Calculated properties

| compound | symmetry | system | experiment | method | remark | result |
|---|---|---|---|---|---|---|
| Ca3SrTeS3 | Amm2 | - | - | hybrid DFT (HSE06) | doubtful: it includes the strain energy of another functional's geometry | energy of mixing from SrCa3S4 and SrCa3Te4 in the Cmmm structure 64.70 meV/atom |
| AlBAs2 | R3m | +1% (0001) biaxial strain | - | PBEsol0 | - | calculated band gap 1.76 eV |
| Ge5C3 | R3m | - | - | GFN1-xTB (tight binding) | - | lowest optical phonon at the zone centre (negative if imaginary) 43.06 cm⁻¹ |
| Co2LuGe2 | I4/mmm | uniaxial ε_[001] = +3%, ε⊥ = 0 | - | DFT (PBEsol) | - | lowest optical phonon at the zone centre (negative if imaginary) 96.69 cm⁻¹ |
| Al2SrTe2Se2 | Pnc2 | - | - | DFT (r2SCAN) | - | mean electron mass 0.42 electron masses |
| In4N3P | Pm | - | - | DFT (PBEsol) | - | volume 17.6 Å³ per atom |
| Ir2Ru4NbTa | I4/mmm | - | - | DFT (PBEsol) | without LO-TO splitting | top optical phonon 241 cm⁻¹ |
| Ga3ScZn2O8 | R-3m | in the unit cell of Zn2AlGa3O8 | - | M06-SX | - | calculated band gap 5.30 eV |
| Mo2YLaB2N2 | P4mm | - | - | DFT (PBEsol) | - | bulk modulus 186 GPa |
| sphalerite zinc telluride | - | +0.5% strain applied along the [111] axis | - | DFT (r2SCAN) | - | energy relative to the unstrained cell 0.186 meV/atom; uniaxial stress, positive in tension 0.414 GPa |
| Au4Fr4Se3S | Imm2 | 4.5 GPa | - | PET-MAD-S 1.6 (machine-learned potential) | - | volume 30.7 Å³ per atom |
| ordered ZrIn0.5Ga0.5 | P4/mmm | - | - | HISS | - | volume 20.1 Å³ per atom |
| zinc hexafluorozirconate (ZnZrF6) | R-3 | - | - | HLE16 | - | calculated smallest direct gap 6.947 eV |
| Pd2MoZr3Si3 | Amm2 | - | - | DFT (r2SCAN) | doubtful | electron-phonon coupling constant λ 0.524; electrons' mean free path at 300 K 3.698 nm |
| Ni7Li | Fm-3m | in the unit cell of PtNi7 | - | LDA (VWN) | - | net moment 0.47 μB per atom |
| strontium plumbate (SrPbO3) | C2/m | - | SrPbO3 (Pnma): volume = 14.54 Å³/atom (diffraction) | MACE-MPA-0+D3(BJ) (machine-learned potential) | - | volume 16.6 Å³ per atom |